Calculated properties

ZrZn2GeO6 [R3] | SevenNet-l3i5 (machine-learned potential) | V/N 11.1 Å3/atom
IrTi2HfSi4 [Pm], -3% biaxial strain in the (001) plane | MACE-MPA-0 (machine-learned potential) | V/N 14.7 Å3/atom
ordered NiSn0.75Si0.25 [Pm], +3% biaxial strain in the (010) plane | MACE-MPA-0 (machine-learned potential) | V/N 15.9 Å3/atom
AlV2O4 [Fd-3m] | GGA-PBEsol (remark: doubtful) | V/N 9.6 Å3/atom; vs expt.: volume = 9.82 Å³/atom (diffraction)
LiLaMnO4 [P4/nmm] | PBE+U | V/N 12.0 Å3/atom
B1 lead selenide | PBE+SOC | V/N 29.8 Å3/atom; vs expt.: volume = 28.67 Å³/atom (298 K, diffraction)
Sn2InCuAg4 [Pm] | GGA-PBE | V/N 20.1 Å3/atom
Al2GaMn2Ge [P4mm], -0.8% biaxial strain in the (001) plane | MACE-MPA-0 (machine-learned potential) | V/N 14.8 Å3/atom
NiPdCo [P3m1], -3% biaxial strain in the (11-20) plane | EAM (force field) | V/N 12.2 Å3/atom
GaInSc2S6 [P-6m2] | DFT-LDA | V/N 21.1 Å3/atom
iron [Fm-3m] | PET-MAD-S 1.6 (machine-learned potential) | V/N 9.8 Å3/atom; vs expt.: Fe (Im-3m): volume = 11.64 Å³/atom (10 K, diffraction)
BaCaMnF6 [Aea2] | PBE+U | V/N 15.8 Å3/atom
Ni2Pt2GeSi3 [Pm], +0.8% biaxial strain in the (001) plane | GGA-PBEsol | V/N 13.8 Å3/atom
ordered AlP0.25As0.75 [Amm2] | GGA-PBE | V/N 22.8 Å3/atom
PdLi [P-6m2] | GGA-PBEsol | V/N 13.5 Å3/atom; vs expt.: volume = 13.70 Å³/atom (diffraction)
Zr3Hf3SiC2N3 [Cm] | GGA-PBEsol | V/N 13.1 Å3/atom